Calculated properties

ZnCd<sub>4</sub>S<sub>3</sub>Se<sub>2</sub> [R3m, no. 160] by DFT-LDA -> computed band gap 0.5 eV
Pb4SSe2Te [R3m], at 3 GPa by PET-OMAD-S (machine-learned potential) -> lowest zone-center optical phonon frequency (negative if imaginary) 42.06 1/cm
Al<sub>6</sub>Ti<sub>3</sub>Zr<sub>2</sub>Hf [C2/m, no. 12] by DFT (PBEsol) -> formation enthalpy -0.4 eV/atom
AgLi<sub>3</sub>Cl<sub>4</sub> [R3m, no. 160], (0001) biaxial strain, ε = -1% by SevenNet-l3i5 (machine-learned potential) -> volume per atom 22 Å^3/atom
Bi<sub>2</sub>SmO<sub>4</sub>Br [P4/mmm, no. 123] by r2SCAN meta-GGA -> net magnetic moment μ 0.6 Bohr magnetons per atom
AgBrCl [P21/m] by GFN1-xTB (tight binding) (remark: doubtful: it relaxed to a cell whose proportions differ from the given one's by over 8%) -> electronic DOS in a window of about ±0.2 eV centered on the Fermi energy 0.777 states/eV per atom, G<sub>Hill</sub> 8.37 GPa, VRH-averaged elastic modulus E 22.79 GPa, Hill-averaged Poisson ratio 0.361
Mg<sub>2</sub>SrAsSb [P3m1, no. 156], with the lattice vectors of CaMg<sub>2</sub>AsSb by r2SCANh -> computed smallest direct gap 2.168 eV
ordered Si<sub>1.5</sub>Ge<sub>0.5</sub>C<sub>3</sub> [Cm, no. 8], (100) biaxial strain, ε = -0.75% by DFT (PBEsol) -> lowest zone-center optical phonon frequency (negative if imaginary) 160.9 1/cm
ordered Ta<sub>1.5</sub>Nb<sub>0.5</sub>N [P3m1, no. 156] by HSEsol+SOC -> computed band gap 0.0 eV
PtTe<sub>5</sub> [P-1, no. 2] by DFT (PBEsol) -> electronic DOS in a window of about ±0.4 eV centered on the Fermi energy 0.436 states/eV per atom
CoNiCu [Imm2] by EAM (force field) -> B<sub>0</sub> 162 GPa
Pb<sub>2</sub>Mg<sub>4</sub>BaSi [P4/mmm, no. 123] by r2SCAN+SOC -> electronic DOS in a window of about ±0.2 eV centered on the Fermi energy 0.271 states/eV per atom
Ni2TaPO7 [Cm] by HISS (remark: not the ground state) -> volume per atom 12 Å^3/atom
SnSe<sub>2</sub> (tin(IV) selenide) [R-3m, no. 166] by HSE06+D3(BJ) -> volume per atom 25 Å^3/atom [lab value: SnSe2 (P-3m1): volume = 25.64 Å³/atom (diffraction)]
WVGe [P-62m, no. 189] by DFT (PBEsol) -> elastic stiffness coefficient c<sub>33</sub> 288.6 GPa, elastic stiffness coefficient c<sub>44</sub> 90.96 GPa, Hill-averaged Poisson ratio 0.345, polycrystalline longitudinal elastic wave velocity v<sub>l</sub> 5.310 km/s, polycrystalline transverse sound velocity 2.583 km/s, Debye temperature from elastic wave velocities 354.3 K
sphalerite-type cadmium(II) selenide, (111) biaxial strain, ε = -3% by WC -> strain energy 13.59 meV/atom, average in-plane stress (tensile positive) -2.600 GPa
GaCaN [P4<sub>2</sub>/mmc, no. 131] by r2SCAN+SOC -> formation enthalpy -0.5 eV/atom
monoclinic TaMoGe2Si2 [No. 12] by DFT (PBEsol) -> lowest zone-center optical phonon frequency (negative if imaginary) 145.5 1/cm, dimensionless electron–phonon coupling λ<sub>el</sub>-ph 0.234, average distance an electron travels between collisions at 300 K 11.16 nm
Mg6SSe2Te3 [Pm] by DFT-LDA -> computed band gap 2.0 eV
Al<sub>2</sub>GaBAs<sub>4</sub> [P3m1, no. 156] by HSE06 hybrid DFT -> volume per atom 21 Å^3/atom
Al4Ga [I4/m], on the lattice of Al4Si by HSE06 hybrid DFT -> lowest zone-center optical phonon frequency (negative if imaginary) 148.6 1/cm
Na<sub>3</sub>PS<sub>4</sub> (sodium tetrathiophosphate) [Pmn2<sub>1</sub>, no. 31] by MACE-MPA-0 (machine-learned potential) (remark: without LO-TO splitting) -> highest optical phonon frequency at Γ 513 1/cm [lab value: Na3PS4 (P-421c): highest zone-centre phonon = 570 cm⁻¹ (powder, 100 K, Raman)]
PdV<sub>2</sub> [Fmmm, no. 69] by PET-OMat-S (machine-learned potential) -> B<sub>0</sub> 183 GPa
Sn<sub>3</sub>PtS<sub>8</sub> [R-3m, no. 166] by DFT (PBEsol) (remark: doubtful) -> mean high-frequency relative permittivity 7.883, average κ<sub>L</sub> at 300 K 8.769 W m⁻¹ K⁻¹, lattice thermal conductivity perpendicular to the c axis at 300 K 7.835 W m⁻¹ K⁻¹, κ<sub>ph</sub> ∥ c at 300 K 10.64 W m⁻¹ K⁻¹, directionally averaged lattice thermal conductivity at 300 K without isotope scattering 8.932 W m⁻¹ K⁻¹, mean long-wavelength refractive index 2.808